Computed values

Experimentally, Ga (Cmce) has a work function of 4.2 eV. With DFT-LDA, we obtain for the (010) surface of Ga in Cmce (15.5 Å film) a work function φ of 4.63 eV.
Experimentally, HfC (phase not stated) has a mean surface energy of 2.13 J/m² (1723 K, multiphase equilibrium). With PET-MAD-S 1.6 (machine-learned potential), we obtain for the (110) surface of rock-salt HfC (4.8 Å thick film) a surface formation energy of 3.91 J/m².
In the lab, MoS2 (P63/mmc) shows an electron affinity of 4 eV. Calculations on a sheet of 3R-MoS2 (2-layer) with PBE+D3(BJ) (remark: doubtful) yield an electron affinity χ of 4.23 eV.
With DFT (PBEsol), we obtain for the (100) surface of C49 HfSi2 in Cmcm, orthorhombic (7.3 Å thick film) a surface formation energy of 2.15 J/m².
With DFT (PBEsol), we obtain for Cs3Sb2Br9 in P-3m1 a highest Γ-point phonon frequency of the simulation cell of 207.0 cm-1.
With PET-OMAD-S (machine-learned potential), we obtain for Ti3VCN in Imm2, orthorhombic a frequency of the lowest Γ-point optical mode (negative values denote imaginary frequencies) of 206.9 cm-1.
With WC, we obtain for ScBiO2S in Cmcm, orthorhombic (remark: doubtful: it includes the strain energy of another functional's geometry) a mixing enthalpy with respect to I4/mmm Bi2O2S and I4/mmm Sc2O2S of 41.20 meV atom⁻¹.
With SevenNet-l3i5+D3(BJ) (machine-learned potential), we obtain for a sheet of SnPtS2Se2 in Pm, monoclinic (3-layer) a cleaving energy of 0.48 J/m².
With rev-vdW-DF2, we obtain for a sheet of α-TiCl3 in R-3 (1 layer) a DOS within ~0.2 eV of EF of 0.702 states/eV per atom, a spin polarization near EF of 99.94 % and a maximum local spin moment of 0.834 μB.
With DFT (PBE), we obtain for a neutral As interstitial in GaAl3As2SbP in Pm (32-atom cell, from the pure elements) (remark: doubtful: it includes the strain energy of another functional's geometry) a ΔEf of 2.86 eV.
Calculations on Vac(Si)⁰ (next to 3 Ge, 2 Si and 5 W) in W3GeSi5 in Fmm2, orthorhombic (27-atom supercell) with r2SCAN meta-GGA yield a mean radial shift ⟨Δr⟩ of the defect's first neighbours (negative if inward) of -0.014 angstrom and a greatest distance moved by any host atom of 0.194 angstrom.
With r2SCAN meta-GGA, we obtain for Sn(Hf)⁰ (4-fold site) in Hf2SnSiO8 in I-4m2, tetragonal (48-atom supercell) a computed largest eigenvalue gap in the neighborhood of the Fermi level of 3.290 eV and a computed highest occupied to lowest unoccupied eigenvalue gap of 3.290 eV.
Calculations on the (110) surface of SnGeTe2 in P4/mmm, tetragonal (12.2 Å thick film) with DFT (PBEsol) yield an ionization potential (IP) of 4.18 eV.
As measured, TiC (Fm-3m) has a = 4.326 Å (polycrystal, X-ray diffraction). With DFT (PBEsol), we obtain for rock-salt TiC in Fm-3m, cubic an a-axis lattice constant of 4.294 angstrom.
With PET-MAD-S 1.6 (machine-learned potential), we obtain for HfZrSi2 in P21/m, monoclinic a bulk modulus B0 of 135 GPa.
With DFT (PBEsol), we obtain for Vac(N)⁰ (next to 6 Nb) in Nb2WCN2 in P3m1, trigonal (24-atom supercell) a DOS within ~0.4 eV of EF of 0.317 states/eV per atom.
Calculations on Ag2InN2I in I-4m2, tetragonal with PET-OMAD-S (machine-learned potential) (remark: without LO-TO splitting) yield an ω_max(Γ) of 474 cm-1.
With r2SCAN meta-GGA, we obtain for the (010) surface of In4AlSb5 in Cm, monoclinic (6.9 Å thick film) an electron affinity χ of 4.44 eV.
With DFT (PBEsol), we obtain for N(O) (next to 1 Ga and 2 Sc) in ScGaO3 in C2/m, monoclinic (doped with 16.7% nitrogen) an a-axis lattice constant of 12.73 angstrom, a lattice parameter b of 3.183 angstrom, a cell length c of 6.029 angstrom, a mean dopant-site bond length (CN = 3) of 2.038 angstrom and a lattice volume change on a per-atom basis of 1.953 %.
Calculations on NbMoS3Se in P3m1 with GFN1-xTB (tight binding) (remark: doubtful: it relaxed to a cell whose proportions differ from the given one's by over 8%) yield a DOS within ~0.4 eV of EF of 0.489 states/eV per atom.
With PBE0, we obtain for Hf2ZrPtS8 in P-1 a computed electronic band gap of 1.94 eV.
With HSE06@PBE, we obtain for the (001) surface of GeSiO4 in P-421m (16.7 Å film) a computed min. direct gap of 2.769 eV.
As measured, bulk PbTe (cubic, Fm-3m) has a band gap of 0.29 eV (300 K). With vdW-DF-cx, we obtain for the (001) surface of B1 PbTe (12.9 Å thick film) a computed electronic band gap of 1.04 eV.
With r2SCAN meta-GGA, we obtain for a neutral H interstitial in PaN in Fm-3m (32-atom cell, Pa-rich) a ΔEf of 0.56 eV.